Zn2SnSiO6 in R3; DFT-r2SCAN; effective mass of electrons: 0.27 m_0
Lu2SSe2 in Immm, +2% uniaxial strain along [001], other dimensions held; DFT-HSE06; calculated lowest direct band-gap energy E_dir: 2.316 eV
Mn3WO6 in R-3, -0.5% uniaxial strain along [11-20]; LDA+U+SOC (remark: not the ground state); largest single-site spin moment (m_max): 4.555 Bohr magnetons; largest magnitude of the atomic orbital moment μL: 0.019 Bohr magnetons; vs experiment: unstrained Mn3WO6 (Ni3TeO6-type, R3): ordered moment 4.2 μB (for Mn, 5 K, neutron powder diffraction)
Co9Cu5 in Amm2; SevenNet-0 (machine-learned potential); G_Hill: 48.72 GPa; Hill Young's modulus EH: 133.3 GPa; Poisson's ratio (Voigt–Reuss–Hill average): 0.368; longitudinal sound velocity vl (polycrystalline): 5.085 km/s; polycrystalline transverse sound velocity: 2.326 km/s; elastic Debye temperature θD: 349.1 K
Mn5Pt4Au in P4/mmm, spins ferromagnetic; BLYP; net spin moment: 2.15 Bohr magnetons per atom
AlIn2Sb3 in Imm2, -2% uniaxial strain along [100]; DFT-PBEsol; DOS within ~0.4 eV of EF: 0.356 states/eV per atom; σ (uniaxial, tension positive): -3.075 GPa
wurtzite indium arsenide, +1.6% biaxial strain in the (10-10) plane; MACE-MPA-0 (machine-learned potential); volume per atom: 30.3 A^3/atom; vs experiment: unstrained InAs (F-43m): volume 27.79 Å³/atom (diffraction)
BeZnSeTe in Pmm2, -1% biaxial strain in the (010) plane; AM05; calculated lowest direct band-gap energy E_dir: 1.341 eV
BeMn3Te4 in P-4m2, +0.75% uniaxial strain along [110]; DFT-PBEsol; net spin moment: 0.00 Bohr magnetons per atom
Ba3As2S8 in P-3m1, +1.5% biaxial strain in the (0001) plane; DFT-PBEsol; effective mass of electrons: 0.37 m_0
Ta2Re4W in C2/m; vdW-DF2; volume per atom: 16.9 A^3/atom
Sr2Cr3As2O2 in I4/mmm, spins ferromagnetic; MS1; DOS within ~0.4 eV of EF: 0.359 states/eV per atom; spin polarization P close to the Fermi level: -22.68 %; largest single-site spin moment (m_max): 3.308 Bohr magnetons; vs experiment: Sr2Cr3As2O2 (I4/mmm): ordered moment 3.34 μB (for Cr, neutron powder diffraction)